At the r²SCAN level, monoclinic AlGaN2 in Cm (remark: without LO-TO splitting) shows a highest phonon wavenumber at q = 0 (without LO–TO splitting) of 725 cm-1.
At the PBEsol level, cubic PdRb2H6 in Fm-3m shows a lowest zone-centre optic mode frequency (negative when imaginary) of 75.41 cm-1, a direction-averaged optical dielectric constant of 2.852, an orientationally averaged refractive index in the long-wavelength limit of 1.689 and a ne − no of 0.000.
According to PET-MAD-S 1.6 (machine-learned potential), rhombohedral KClF2 in R-3m has an average volume per atom of 23.0 A^3/atom.
At the GAM level, tetragonal AuNiRh4 in P4/mmm shows a lowest zone-centre optic mode frequency (negative when imaginary) of 57.54 cm-1.
According to MACE-MPA-0 (machine-learned potential), Si3Ge3N8 in R-3m has an average volume per atom of 9.2 A^3/atom.
According to GAM, rhombohedral CdB2SiO6 in R-3 (remark: doubtful: it includes the strain energy of another functional's geometry) has an E_f of -1.93 eV atom⁻¹.
At the r²SCAN level, low cristobalite (silica) (+1% [001] uniaxial strain) shows a lowest zone-centre optic mode frequency (negative when imaginary) of 43.13 cm-1.
At the r²SCAN level, tetragonal Ga2AgAsTe2 in I-4m2 shows an E_f of -0.34 eV atom⁻¹.
At the PBEsol level, tetragonal VZr2C2N in I4/mmm (remark: without LO-TO splitting) shows a highest phonon wavenumber at q = 0 (without LO–TO splitting) of 695 cm-1.
According to r²SCAN, LiCdSeCl in R3m has a lattice thermal conductivity at room temperature, averaged over x, y and z of 2.583 W/m·K, a basal-plane (⊥ c) lattice thermal conductivity at room temperature of 2.690 W/m·K, a lattice thermal conductivity in the c direction at room temperature of 2.369 W/m·K and a directionally averaged lattice thermal conductivity at room temperature without isotope scattering of 2.614 W/m·K.
According to PBEsol, V2PtSi2 in Immm (on the lattice of V2NiSi2) has an average DOS within approximately ±0.2 eV of the Fermi level of 0.518 states/eV per atom.
According to r²SCAN, anti-Ruddlesden-Popper Sr4Sb2O in I4/mmm has a computed minimum direct energy gap of 1.455 eV.
According to r²SCAN, monoclinic TlLiRb2I4 in P2/m has an E_f of -1.47 eV atom⁻¹.
At the EAM (force field) level, tetragonal AlPd6Ta in P4/mmm shows a Hill shear modulus of 21.48 GPa, a Young's modulus (Voigt–Reuss–Hill average) of 61.51 GPa, an elastic stiffness coefficient c11 of 158.3 GPa, an elastic stiffness coefficient c12 of 156.9 GPa, an elastic stiffness coefficient c13 of 139.8 GPa and an elastic stiffness coefficient c33 of 163.1 GPa.
According to LDA, A15 Nb3Sb has an average volume per atom of 17.5 A^3/atom. Experiment gives Nb3Sb (Pm-3n) a volume of 18.19 Å³/atom (diffraction).
At the DD-RSH-CAM level, cubic AlLaF6 in Fm-3m shows a computed VBM–CBM gap of 14.07 eV.
According to LDA, MgRh2 in Fd-3m has an average volume per atom of 15.2 A^3/atom.
According to PBEsol, chalcopyrite silver thiogallate in I-42d (-1.5% (001) biaxial strain) (remark: doubtful) has a static dielectric constant of 10.2. Experimentally, unstrained AgGaS2 (chalcopyrite, I-42d) has a static permittivity of 8.37.
At the HISS level, SrTaN2 in R-3m shows an average volume per atom of 12.9 A^3/atom.
At the HSE06 level, rhombohedral cesium hexafluoroosmate(V) in R-3 (under uniaxial strain of +3% in the [1-100] direction, other dimensions fixed) shows a maximum local spin moment of 1.728 Bohr magnetons, a strain energy per atom of 0.743 meV per atom and a uniaxial stress (tension positive) of 0.448 GPa.
According to r²SCAN0, Cd4ZnSe2Te3 in Imm2 has a computed VBM–CBM gap of 2.31 eV.
At the HSE06 level, Pt3Zn2Sb in P-3m1 (remark: doubtful: it relaxed to a cell whose proportions differ from the given one's by over 8%) shows a B0 of 122 GPa.
At the SCAN level, tetragonal CuY2Ca in P4/mmm shows an average volume per atom of 28.9 A^3/atom.
According to r²SCAN, tetragonal CoTi2 in I4/mcm has an average volume per atom of 14.7 A^3/atom. Experimentally, CoTi2 (Fd-3m) has a volume of 12.70 Å³/atom (diffraction).
According to HSE06, monoclinic Sn2Pb2S3Te in Cm has an average volume per atom of 27.9 A^3/atom.
According to r²SCAN, rhombohedral Cu3Zr2Si in R-3m has an average DOS within approximately ±0.2 eV of the Fermi level of 0.475 states/eV per atom, a spin polarisation near the Fermi level of 4.79 %, a maximum local spin moment of 0.733 Bohr magnetons, a free-carrier plasma energy averaged over all directions of 3.863 eV, an ab-plane unscreened plasma frequency of 3.752 eV and a Drude ħω_p (c-axis component) of 4.076 eV.
According to MACE-MPA-0 (machine-learned potential), 3C-SiC in F-43m (-0.5% biaxial strain in the (111) plane) (remark: without LO-TO splitting) has a highest phonon wavenumber at q = 0 (without LO–TO splitting) of 754 cm-1. In the lab, unstrained SiC (3C (zinc blende), F-43m) shows a highest zone-centre phonon of 797.5 cm⁻¹ (292 K, FTIR reflectance).
At the PBEsol level, tetragonal barium aluminum tantalate in P4/mmm shows an average volume per atom of 12.7 A^3/atom.
According to rigid-ion Morse (force field), akimotoite (magnesium metasilicate) in R-3 ([11-20], [0001] shear strain component = +4.5%) has a lowest zone-centre optic mode frequency (negative when imaginary) of 187.8 cm-1.
According to PBEsol, monoclinic Sn4Al4Sc3Y in Cm has an E_f of -0.48 eV atom⁻¹.
According to PBEsol, monoclinic ZnHg2CdTe3S in Pm has a Hill shear modulus of 15.33 GPa, a Young's modulus (Voigt–Reuss–Hill average) of 41.37 GPa, a maximum zone-centre vibrational frequency of the computational cell of 258.1 cm-1, an energy of mixing ΔE_mix (reference states: CdHg2ZnTe4 and CdHg2ZnS4, both in space group Amm2) of 30.05 meV per atom, a polycrystalline Poisson's ratio ν (Hill average) of 0.349 and a longitudinal wave velocity of the polycrystalline aggregate of 3.114 km/s.
According to HSE06, Ti4CN3 in Cmmm has a computed VBM–CBM gap of 0.00 eV.